DFT results

Formula	Space group	System	Theory	Calculated bandgap [eV]	expt.
Mg2HfTaN4	P2/m	-	HSE06	0.00	-
Zn4InGaO7	P6_3/mmc	(0001) in-plane biaxial strain of +2.4%	rev-vdW-DF2	1.04	Zn4InGaO7 (amorphous): optical gap = 2.85 eV (298 K, nominal target composition, film Zn content differs, Tauc plot)
K2NaLiZn2S4	C222	-	r2SCAN	2.67	-
NaY2AgSe4	P2/m	uniaxial strain ε = -2% along [010]	HSE06	2.36	-
Mg3Zn3GeO8	C2/m	-	HSE06	3.94	-
Sr3S2Se	P-3m1	-	HSE06	3.22	-
K3BAsP	Cc	-	vdW-DF	1.54	-
CuIn4	Pm-3m	-	SOGGA	0.00	-
BaGe2Te3	P-3m1	-	r2SCAN	1.29	-
CaSbNO2	Ima2	-	revPBE0	2.18	-
BaMg3C4N8	R-3m	-	HSE06	4.33	-
ordered GaAs0.5Sb0.5	Pmm2	-	HSE06	0.53	GaAs0.5Sb0.5 (alloy, F-43m): band gap = 0.81 eV
Sr2Y2LiAgSe6	Amm2	-	PBEsol	1.36	-
CeHg	Pm-3m	-	HSE06	0.00	-
Mg4STe2Se	Pm	-	PBEsol	1.48	-
AgAlTe2	I-42d	at 8 GPa	TASK	2.57	AgAlTe2 (I-42d) at ambient pressure: band gap = 2.27 eV (300 K, room-temperature measurement quoted from Tell et al.)
TaZnGa2	P4/mmm	-	r2SCAN	0.00	-
Sr2BiSbO6	C2/m	-	HSE06	3.18	-
Sn7C	Pmm2	uniaxial strain ε = +0.75% along [001]	r2SCAN	0.00	-
CaAg3Ge	P4mm	-	HSE06	0.00	-
YZrCo3Al	R3m	-	PBEsol	0.00	-
MoGeO2	C2/m	(010) in-plane biaxial strain of -1%	HSE06	0.00	-
MgAg2SnSe4	P-42m	+3% uniaxial strain along [001], other dimensions held	MGGAC	0.90	-
Ba3Pb2SnS6	C2	-	GAM	2.26	-
TlMgCuS2	P2/c	pressure: 1.5 GPa	DD-RSH-CAM	2.93	-
KAu2P2	I4/mmm	on the lattice of KRh2P2	HSE06	0.00	-
K3MgCoBiO6	C2	-	HSEsol	2.30	-
Pd4CuIn	P3m1	on the lattice of Ag4CuIn	HSEsol	0.00	-
Pb3ZnTe4	C2/m	-	HSE06	0.39	-
NbN (niobium nitride)	I4_1md	(001) in-plane biaxial strain of -2.4%	r2SCAN	0.20	unstrained NbN (Fm-3m): band gap = 0 eV (a metal, no gap)
ScIn2AlN4	R-3m	-	SCAN	2.16	-
WOF3	Cmcm	(100) in-plane biaxial strain of +1.6%	HISS+SOC	0.00	-